* CuIn2PSe2 (I-4m2), at 4 GPa: WC (remark: without LO-TO splitting) highest zone-center phonon frequency 334 cm⁻¹
* alpha-ThSi2-type lanthanum disilicide (#141): DFT (PBEsol) (remark: without LO-TO splitting) highest zone-center phonon frequency 413 cm⁻¹
* SnZr2S3Se3 (P3m1): r2SCAN+D3(BJ) (remark: without LO-TO splitting) highest zone-center phonon frequency 334 cm⁻¹
* PbSnTe2 (R3m), +1.2% uniaxial strain along [1-100]: DFT-LDA (remark: without LO-TO splitting) highest zone-center phonon frequency 139 cm⁻¹ [experiment: unstrained Pb0.5Sn0.5Te (alloy, cubic rocksalt, Fm-3m): highest zone-centre phonon 29.04 cm⁻¹ (5 K, inelastic neutron scattering)]
* TiMo2 (#129): DFT (PBEsol) (remark: without LO-TO splitting) highest zone-center phonon frequency 281 cm⁻¹
* Ag2CS3 (#11): r2SCAN+D3(BJ) (remark: without LO-TO splitting) highest zone-center phonon frequency 931 cm⁻¹
* LuCoC2 (#38), +1.5% shear strain between [001] and [010]: PET-OMat-S (machine-learned potential) (remark: without LO-TO splitting) highest zone-center phonon frequency 1329 cm⁻¹
* Rb2Ga2SiGe (#187), +1% biaxial strain in the (0001) plane: MACE-MPA-0 (machine-learned potential) (remark: without LO-TO splitting) highest zone-center phonon frequency 274 cm⁻¹
* GaB2 (#191), on the lattice of AlB2: DFT (PBEsol) (remark: without LO-TO splitting) highest zone-center phonon frequency 963 cm⁻¹
* Na2PdS2 (#36): DFT (r2SCAN) (remark: without LO-TO splitting) highest zone-center phonon frequency 330 cm⁻¹
* BaSrMgP2 (#36): DFT (r2SCAN) (remark: without LO-TO splitting) highest zone-center phonon frequency 307 cm⁻¹
* CdSnAsSb (#160), +4.5% uniaxial strain along [0001]: DFT (PBEsol) (remark: without LO-TO splitting) highest zone-center phonon frequency 211 cm⁻¹
* GaAuBi2 (#160): DFT (PBEsol) (remark: without LO-TO splitting) highest zone-center phonon frequency 167 cm⁻¹
* lithium hydrogen selenide (#9): DFT (r2SCAN) (remark: without LO-TO splitting) highest zone-center phonon frequency 2363 cm⁻¹
* VAgSi2 (#123): hybrid DFT (HSE06) (remark: without LO-TO splitting) highest zone-center phonon frequency 388 cm⁻¹
* RbOsF6 (#148): DFT (r2SCAN) (remark: without LO-TO splitting) highest zone-center phonon frequency 677 cm⁻¹